wurtzite ZnO with Hf on 4.17% of the cation sites and compensating vacancies on 4.17% of the cation sites, stress-free, one quasi-random Zn44Hf2O48 cell by DFT-r2SCAN (remark: not checked against measurements) → lattice constant a 3.257 Å, lattice constant c 5.157 Å
BaPt [P63/mmc] by DFT-r2SCAN → lattice constant a 5.081 Å, lattice constant c 5.455 Å; vs measured: a = 5.057, c = 5.42 Å (293 K, diffraction)
layered Ruddlesden-Popper perovskite Sr$_{5}$Ti$_{4}$O$_{13}$, (001) film at -2% biaxial strain, space group Ccce, the ideal Ruddlesden-Popper cell's axes a ≤ b by DFT (LDA) (remark: not checked against measurements) → lattice constant a 3.771 Å, lattice constant b 3.771 Å, lattice constant c 36.113 Å, volume per formula unit 256.76 Å³, mean bond angle at the anions that join octahedra 169.5 degrees
TlCu$_{4}$Se$_{3}$ [#123] by DFT-r2SCAN → lattice constant a 3.909 Å, lattice constant c 10.159 Å; vs measured: a = 3.976 Å (300 K, powder X-ray diffraction)
anatase TiO$_{2}$ supercell of 8 formula units with 1 Lu substituting for Ti and 1 F for O, lowest arrangement found, stress-free, space group Cmm2, the ideal anatase cell's axes a ≤ b by r2SCAN+rVV10 (remark: not checked against measurements) → lattice constant a 3.778 Å, lattice constant b 3.821 Å, lattice constant c 9.889 Å, volume per formula unit 35.69 Å³
Y-doped wurtzite Al$_{0.67}$Sc$_{0.33}$N with Y on 16.7% of cation sites, (0001) film at -1% biaxial strain, one quasi-random Al24Sc16Y8N48 cell by DFT (LDA) (remark: not checked against measurements) → lattice constant a 3.358 Å, lattice constant c 4.970 Å
TiO$_{2}$ with a rutile-type crystal structure, (111) film strained 50% of the way to the lattice of IrO2, space group C2/m, the ideal rutile cell's axes a ≤ b by DFT (LDA) (remark: not checked against measurements; its symmetry isn't settled) → lattice constant a 4.530 Å, lattice constant b 4.530 Å, lattice constant c 2.938 Å, volume per formula unit 30.14 Å³, largest deviation of a cell angle from 90° 0.9 degrees
rutile TiO2 with 2 La for Ti and 1 O vacancy in 12 formula units, lowest arrangement found, stress-free, space group P1, the ideal rutile cell's axes a ≤ b by DFT (LDA) (remark: not checked against measurements; the rutile cell is probably only metastable; the rutile cell is partly reconstructed; the rutile cell can't hold a distortion that may lower it) → lattice constant a 4.438 Å, lattice constant b 4.670 Å, lattice constant c 3.189 Å, volume per formula unit 32.87 Å³, largest deviation of a cell angle from 90° 4.9 degrees
Mg and Zr co-doped wurtzite GaN (8.33% and 8.33% of cation sites, respectively), stress-free, one quasi-random Ga40Mg4Zr4N48 cell by DFT-HSE06 (remark: not checked against measurements) → lattice constant a 3.239 Å, lattice constant c 5.195 Å
In-doped wurtzite GaN with In on 16.7% of cation sites, stress-free, one quasi-random Ga40In8N48 cell by r2SCAN+rVV10 (remark: not checked against measurements) → lattice constant a 3.236 Å, lattice constant c 5.260 Å
rock-salt LuS [Fm-3m] by DFT-r2SCAN → lattice constant a 5.361 Å; vs measured: a = 5.32 Å (diffraction)
wurtzite AlN with Zn on 16.7% of the cation sites and Ti on 16.7% of the cation sites, (0001) film at -3% biaxial strain, one quasi-random Al32Zn8Ti8N48 cell by DFT (LDA) (remark: not checked against measurements) → lattice constant a 3.048 Å, lattice constant c 5.110 Å
rock salt Al0.75Sc0.25N with Y on 16.7% of the cation sites, stress-free, one quasi-random Al28Sc12Y8N48 cell by DFT-PBEsol (remark: not checked against measurements) → lattice constant a 4.338 Å
sphalerite-type GaN with Zn and Zr occupying 25% and 25% of the cation sublattice, respectively, stress-free, one quasi-random Ga24Zn12Zr12N48 cell by r2SCAN+rVV10 (remark: not checked against measurements) → lattice constant a 4.635 Å
rock salt-type AlN:Ca,Ta (33.3% Ca, 16.7% Ta, relative to all cations), stress-free, one quasi-random Al24Ca16Ta8N48 cell by DFT (LDA) (remark: not checked against measurements) → lattice constant a 4.424 Å
TiO$_{2}$ with a rutile-type crystal structure, (100) film at 0% biaxial strain, space group P42/mnm, the ideal rutile cell's axes by r2SCAN+rVV10 (remark: not checked against measurements) → lattice constant a 4.584 Å, lattice constant b 4.584 Å, lattice constant c 2.951 Å, volume per formula unit 31.00 Å³
wurtzite GaN alloyed with Be at 2.08% of the metal sites and O at 2.08% of the non-metal sites, stress-free, one quasi-random Ga47BeN47O cell by r2SCAN+rVV10 (remark: not checked against measurements) → lattice constant a 3.172 Å, lattice constant c 5.161 Å
LaCuSb2 [P4/nmm] by DFT-r2SCAN (remark: without dispersion, so weakly bound layers or chains may lie too far apart) → lattice constant a 4.370 Å, lattice constant c 10.532 Å; vs measured: a = 4.367, c = 10.373 Å (295 K, powder XRD with Si standard)
polar orthorhombic (Pca21) Hf0.5Zr0.5O2 with Ti on 6.25% of the cation sites, (001) film at +1% biaxial strain, one quasi-random Hf15Zr15Ti2O64 cell by DFT (LDA) (remark: not checked against measurements) → lattice constant a 5.237 Å, lattice constant b 5.026 Å, lattice constant c 4.967 Å
Ca and Si co-doped wurtzite GaN (8.33% and 8.33% of cation sites, respectively), stress-free, one quasi-random Ga40Ca4Si4N48 cell by DFT-PBEsol (remark: not checked against measurements) → lattice constant a 3.206 Å, lattice constant c 5.219 Å
anatase-type TiO$_{2}$ with Ge occupying 5 of the Ti sites in 8 formula units, one quasi-random cell, stress-free, space group P2, the ideal anatase cell's axes a ≤ b by DFT-PBEsol (remark: not checked against measurements) → lattice constant a 3.732 Å, lattice constant b 3.732 Å, lattice constant c 9.359 Å, volume per formula unit 32.59 Å³, largest deviation of a cell angle from 90° 0.1 degrees
Ge-alloyed polar Pca2₁ Hf$_{0.5}$Zr$_{0.5}$O$_{2}$ with Ge on 6.25% of cation sites, stress-free, one quasi-random Hf15Zr15Ge2O64 cell by DFT-HSE06 (remark: not checked against measurements) → lattice constant a 5.297 Å, lattice constant b 5.022 Å, lattice constant c 5.059 Å
D022 Al$_{3}$V by DFT-PBEsol → lattice constant a 3.738 Å, lattice constant c 8.245 Å; vs measured: a = 3.78, c = 8.33 Å (D0_22)
ZnO, layered hexagonal, buckling suppressed by constraint, Mg dopant on 8.33% of cation sites, stress-free, one quasi-random Zn44Mg4O48 cell by DFT-PBEsol (remark: not checked against measurements) → lattice constant a 3.418 Å, lattice constant c 4.458 Å